PBEsol gives CuHg2GaS4 in I-4, No. 82 a formation energy of -0.39 eV/atom. HSE06 predicts that Zr5TiSn2 in I4/mmm has a V/N of 21.5 Å³ per atom. PBEsol gives Al3P2Sb in Cm, No. 8 (on the lattice of Ga3P2Sb) a lowest optical-branch frequency at the BZ center (negative for an imaginary mode) of 49.12 1/cm. r2SCAN gives MnPtO4 in I41md, No. 109 (remark: not the ground state) a magnetic moment of 0.50 Bohr magnetons per atom. PET-OMAD-S (machine-learned potential) gives CaGe in Cmcm a bulk elastic modulus of 48 GPa. r2SCAN gives Ca2Pb3O8 in C2/m a minimum distance from Ca to its nearest neighbors of 2.322 Å and a largest Ca–ligand distance in the first coordination shell of 2.498 Å. r²SCAN+D3(BJ) predicts that black P in Cmce has a lowest optical-branch frequency at the BZ center (negative for an imaginary mode) of 134.8 1/cm. In the lab, MgGeO3 (Pbca) shows an optical gap of 5.68 eV (polycrystal, 295 K, diffuse reflectance). RS-DDH predicts that magnesium metagermanate in C2/m, No. 12 has a calculated direct gap E_g,dir of 5.886 eV. r2SCAN gives CdZn2Te3 in Cc, No. 9 an average distance between Zn and its 4 nearest neighbours of 2.656 Å. HSE06 gives Li2BaP2 in I4/mmm, No. 139 a calculated direct gap E_g,dir of 0.913 eV. SCAN+rVV10 predicts that Sb4AlP4As in I-4m2, No. 119 has a V/N of 26.5 Å³ per atom. LDA predicts that HfAu2Mg in P4/mmm, No. 123 has a calculated E_g of 0.00 eV.